Calculated properties

stannite-type InMn2CuSe4 (#121) / r2SCAN / volume 24.7 Å³ per atom
BaCu3O4 (Cmmm), +0.75% uniaxial strain along [001] / HSE06 (remark: doubtful) / computed band gap 2.64 eV
Ni5Ge (#12) / PBEsol / volume 10.7 Å³ per atom
AlInB2Sb4 (#121) / PBEsol / formation energy 0.36 eV per atom
VMo2Si3C6 (P3m1) / HSE06 (remark: doubtful: it includes the strain energy of another functional's geometry) / formation energy 0.07 eV per atom
PbBF5 (Pmn21) / MGGAC / computed smallest direct gap 6.130 eV
Sn4AuCo2 (#166), under 5 GPa / r2SCAN / volume 18.6 Å³ per atom
Ga5P3As2 (#5) / HSE06 / computed band gap 2.15 eV [measured: GaAs0.4P0.6 (alloy, F-43m): band gap 2.1 eV (300 K)]
Zr3TiC2Ga2 (#156), fixed Zr3TiC2Sn2 cell / HISS+SOC / computed band gap 0.00 eV
cesium fluorosilicate (#225), under biaxial strain of -2% in the (111) plane / HSE06 / volume 19.9 Å³ per atom [measured: unstrained Cs2SiF6 (Fm-3m): volume 19.52 Å³/atom (diffraction)]
Cr2OTeCl2 (#59), under 1 GPa / HSE06 / largest spin moment on one atom 3.241 μB
CdPb4S2Se3 (#160), under 8 GPa / HSE06 (remark: doubtful) / computed smallest direct gap 0.611 eV
Ni2Co3Ge (P-3m1) / WC / net magnetic moment 0.68 μB per atom
Ga2Sb2Te5Se (#1) / AM05 (remark: doubtful) / hole mass (harmonic mean over directions) 0.474 m_e
Ir3FeZr4 (#139) / HSE06 / net magnetic moment 0.27 μB per atom
W5VN6 (P3m1) / r2SCAN / computed band gap 0.00 eV